At the PBE+D3 level, PbHgSSe [Pmm2, #25] shows a density of states within about 0.2 eV of the Fermi energy of 0.188 states/eV per atom and a mean Fermi velocity ⟨v_F⟩ of 5.957 10⁵ m/s.

Experimentally, SiO2 (P3221) has a volume of 12.54 Å³/atom (diffraction). According to PBE+D3(BJ), fluorite-type SiO2 has a volume of 7.9 Å³/atom.

At the PBEsol level, Zn4SiS6 [Cc, #9] shows an electron effective mass of 0.23 mₑ.

According to MACE-MPA-0 (machine-learned potential), TiTaRu4 [F-43m, #216] has a volume of 15.4 Å³/atom.

At the PET-MAD-S 1.6+D3(BJ) (machine-learned potential) level, zinc-blende ZnO (ε_[111] = +0.8%, uniaxial) shows a lowest zone-center optical phonon frequency (negative if imaginary) of 394.5 cm⁻¹.

According to PBEsol, GeSiO4 [P21, #4] ([001], [010] shear strain component = +1.5%) (remark: doubtful) has an orientationally averaged effective hole mass (harmonic average) of 2.720 mₑ.

At the r2SCAN level, Sc3AlO6 [R-3] (remark: doubtful) shows an orientationally averaged effective hole mass (harmonic average) of 2.723 mₑ.

According to LDA, VPtTe4 [P2/m] (-3% biaxial strain in the (100) plane) has a density of states within about 0.2 eV of the Fermi energy of 0.575 states/eV per atom, a spin polarization around the Fermi energy of 44.82 % and a largest local spin magnetic moment μ_spin of 1.525 μ_B.

According to CHGNet 0.3.0 (machine-learned potential), Hg5S3SeTe [R3m, #160] (under biaxial strain of -4.5% in the (0001) plane) has an E_strained − E_unstrained of 15.38 meV atom⁻¹ and an average of the two in-plane principal stresses (tension taken as positive) of -1.689 GPa.

According to rev-vdW-DF2, NbW3S8 [Imm2] (-3% biaxial strain in the (010) plane) has a density of states within about 0.4 eV of the Fermi energy of 0.303 states/eV per atom, an E_strained − E_unstrained of 30.73 meV atom⁻¹ and an average of the two in-plane principal stresses (tension taken as positive) of -9.267 GPa.

At the PBEsol level, BaInP [I41md, #109] (under 3 GPa pressure) shows a theoretical E_g of 0.00 eV.

In experiments on unstrained CoF3 (rhombohedral VF3 type, R-3c), the ordered moment is 4.4 μB (for Co, neutron diffraction). According to LDA+U, CoF3 [R-3c] (+5.4% shear strain between [11-20] and [0001]) has a largest local spin magnetic moment μ_spin of 3.269 μ_B.

Experiment gives HGaO2 (Pnma) a formation enthalpy of -1.827 eV/atom (powder, from solubility measurements and heat-capacity entropy). At the MACE-MPA-0 (machine-learned potential) level, HGaO2 [Pa-3, #205] shows an E_f of -1.61 eV atom⁻¹.

According to PBEsol, SnSi4Ge5 [R3m] (+0.8% uniaxial strain along [0001]) has a volume of 22.7 Å³/atom.

At the PBE+U level, Eu2Sn3Ge4 [Cmce, #64] shows a largest local spin magnetic moment μ_spin of 6.740 μ_B.

At the PBE level, CrMnTe2 [Pmma, #51] (Pmma before structural optimization) shows an E_f of -0.07 eV atom⁻¹.

According to optB88-vdW, Ga4SeTe5 [R-3m, #166] has an E_f of -0.22 eV atom⁻¹.

In experiments on unstrained NiO (rhombohedral, R-3m), the ordered moment is 2 μB (for Ni, neutron diffraction). At the LDA level, NiO [R-3m, #166] (ε_[0001] = -2.4%, uniaxial) shows a largest local spin magnetic moment μ_spin of 1.161 μ_B.

As measured, Ag2O (Pn-3m) has a band gap of 1.46 eV (p-type). According to HSEsol, cubic Ag2O [Pn-3m, #224] (under 2 GPa pressure) has a theoretical E_g of 1.17 eV.

At the rVV10 level, Fe2IrPt3Ni2 [Pmmm, #47] shows a total magnetic moment per atom of 1.15 μB/atom.

According to LDA, PbRu2ZrO6 [P4/mmm, #123] (remark: doubtful) has a N(E_F) of 0.737 states/eV per atom.

According to PBE, In2AlN3 [Imm2, #44] (remark: without LO-TO splitting) has a highest-frequency Γ mode without LO–TO splitting of 658 cm⁻¹.

According to PBE, alpha-Zr [P63/mmc] (+1% uniaxial strain along [0001]) has a lowest zone-center optical phonon frequency (negative if imaginary) of 74.73 cm⁻¹.

According to r2SCAN+D3(BJ)-ATM, GeSi2O6 [C222] (at 3 GPa) has a theoretical min. direct gap of 5.584 eV.

According to MACE-MPA-0 (machine-learned potential), V2WTi2C5 [R-3m] has a C44 of 225.9 GPa, a Poisson's ratio ν_H in the Hill approximation of 0.259, a polycrystalline longitudinal sound velocity of 8.678 km/s, a transverse wave speed c_T in a polycrystalline solid of 4.951 km/s and a θ_D from elastic constants of 769.0 K.

At the PBEsol level, Pb3SnRu2O9 [P4/mmm, #123] shows a cell parameter a of 3.983 Å, a lattice parameter c of 11.96 Å, a theoretical density of 9.511 g/cc, a nearest-neighbor distance averaged over all atoms of 2.133 Å, a shortest Sn–neighbor distance in the first coordination shell of 1.991 Å and a longest center-to-vertex distance in the Sn coordination polyhedron of 2.080 Å.

According to LDA, CoZrH3 [Cmcm, #63] (remark: doubtful) has an E_f of -0.64 eV atom⁻¹.

At the PBEsol level, Sb2Ga2P3As [Pm, #6] shows an average of the 4 shortest interatomic distances from the Sb site of 2.853 Å.

At the PBEsol+U level, Na2CoSnO4 [C2/m, #12] shows a total magnetic moment per atom of 0.38 μB/atom.

According to PET-OMat-S (machine-learned potential), GaAl2As3 [P3m1] has a B_0 of 64 GPa.

At the LAK level, CaMg2PBi [P3m1, #156] (under biaxial strain of +1.2% in the (11-20) plane) shows an electron effective mass of 0.39 mₑ.

At the revTPSS level, TaNbMo2Al12 [Pmmm] (-3.6% uniaxial strain along [100]) shows a density of states within about 0.4 eV of the Fermi energy of 0.334 states/eV per atom.